Formula, Symmetry, System, lab value, Method, Average volume per atom [Å³/atom]
Ba₁₂Sr₅ZnU₆O₃₆, P1̄, no spin, -, HSE06, 17
Ti₄Ru₇As₆, Im3̄m, -, -, revTPSS, 15
CsZr₆O₆N₃, P3̄1m, -, -, r²SCAN, 17
LuNi₄In, F4̄3m, -, -, r²SCAN, 14
Si₃Te₂O₁₂, R3̄, -, -, HSE06, 13
Ca₇BeMn₈Te₈O₄₈, P3, -, -, r2SCAN+U, 12
Sr₃Pt₂, R3̄, -, -, r²SCAN, 30
CdAl₂SiSb₄, I4̄2m, -, -, r2SCAN+rVV10, 29
Ga₂Mo₃O₁₂, P2/c, -, -, r2SCAN+U, 11
Ti₃Tl₂B₄, R3̄m, -, -, r²SCAN, 13
Ba₂IrPtSi₂, P2₁, -, -, r²SCAN, 25
KCu₂NbSe₄, Ama2, -, volume 25.42 Å³/atom (diffraction), r2SCAN+rVV10, 25
Li2O, P-31m, -, Li2O (Fm-3m): volume 8.18 Å³/atom (diffraction), r²SCAN, 9
Y₇AlW₈O₃₂, Fmmm, -, -, r2SCAN+U, 13
ilmenite-type TlSbO₃, R3̄, -, TlSbO3 (P6322): volume 17.40 Å³/atom (diffraction), r2SCAN+rVV10, 17
Ga₂SnBi₂, I4/mmm, -, -, r2SCAN+rVV10, 26
MgHf₆N₃S₆, P3̄1m, -, -, OFR2, 16
SrV₂F₁₂, P2₁, -, -, r2SCAN+U+rVV10, 14
Cd₃Al₇B₁₂, P31m, -, -, r²SCAN, 11
Ru4SnGe2Si, P1, -, -, r²SCAN, 15
LiMgSiS, R3̄m, -, -, r²SCAN, 20
BeZnSi2As4, C2, -, -, HSE06, 20
NaTaTe₂, P2₁/m, -, -, r2SCAN+rVV10, 25
Cu₂Se, P2₁/c, -, Cu2Se (F-43m): volume 16.60 Å³/atom (diffraction), r²SCAN, 17